First-principles data

Q: What does PBE0@PBE give for AlGaInP3 in #8?
A: The computed band gap is 2.90 eV.

Q: What does HSEsol give for the (11-20) surface of KO3Br in R3m (14.8 Å film)?
A: The computed band gap is 5.33 eV.

Q: What does SCAN give for Al2BiO6Sc in #146?
A: The computed band gap is 3.23 eV.

Q: What does hybrid DFT (HSE06) give for a nanosheet of MoSeTe in #186 (3 layers) (remark: doubtful: the run may have ended in a false, metastable or unconverged electronic or spin state)?
A: The computed band gap is 0.40 eV.

Experiment gives bulk Mg2Si (Fm-3m) a band gap of 0.77 eV (extrapolated to 0 K).
Task: estimate the hybrid DFT (HSE06) result for cubic magnesium silicide (110) (6.7 Å film).
Answer: computed band gap 0.29 eV

Task: estimate the DFT (PBEsol) result for the (010) surface of Ge4S2SeTe in Cm (5.9 Å film).
Answer: computed band gap 0.59 eV

Q: What does HSE06@PBE give for LaO8Si2Ta (100) in #119 (10.3 Å film)?
A: The computed band gap is 4.94 eV.

Q: What does DFT-LDA give for PbSc2 (10-10) in #194 (13.3 Å film)?
A: The computed band gap is 0.00 eV.